## Ba2CuGe4Pt3 (space group No. 115), neutral Pt-on-Ge antisite (site 2 of 3), supercell size: 30 atoms, reference: pure elements
PET-OMat-S (machine-learned potential) results
formation energy: 0.71 eV

## Ga2NiPdV12 (space group No. 202)
MACE-MPA-0 (machine-learned potential) results
formation energy: -0.17 eV per atom

## IrO2 (space group Pa-3), Cd substituting for Ir, 1 in 16
PBEsol results
remark: doubtful: the average over energy may be far from the value at the Fermi level itself, and can even change the other way
density of states within about 0.4 eV of the Fermi level: 0.596 states/eV per atom

## Ga4In3Sb7 (space group No. 119), neutral Sb vacancy defect (site 3 of 4), supercell size: 28 atoms, reference: pure elements
r2SCAN results
formation energy: 3.30 eV

## Rb4Li4SeSTe2 (space group I4mm)
vdW-DF-cx results
energy of mixing from Rb2Li2SeTe and Rb2Li2STe in the P4mm structure: -0.053 meV/atom

## chalcopyrite copper aluminum disulfide, Cr-for-Al substitution, 1 of 10 replaced
PBEsol results
net spin moment of the cell: 3 μB
largest spin moment on one atom: 2.702 μB

## Sc5Ru4Au (space group P4/mmm), (110) surface, 9.1 Å film
LDA results
density of states within about 0.2 eV of the Fermi level: 0.859 states/eV per atom

## GeSb2Se4 (space group R3m), neutral Se interstitial, 28-atom cell
HSE06 results
theoretical gap between filled and empty levels: 0.148 eV

## Sr4RuGaO8 (space group Cmmm)
r2SCAN results
remark: not the ground state
largest spin moment on one atom: 1.994 μB

## 1T-PdSe2 (space group P-3m1)
rVV10 results
theoretical band gap: 0.00 eV
experimental value: PdSe2 (layered pentagonal, Pbca): band gap = 0.5 eV (optical transmission and reflection)

## CoGe2O6Sr (space group No. 15), (001) slab, film 5.3 angstroms in thickness
HSE06 results
mean distance to the nearest neighbour: 1.821 Å
distance between the film's outermost nuclei: 4.656 Å
shortest distance between two atoms: 1.699 Å

## AgCuNiSn (space group No. 40)
LDA results
density of states within about 0.2 eV of the Fermi level: 0.398 states/eV per atom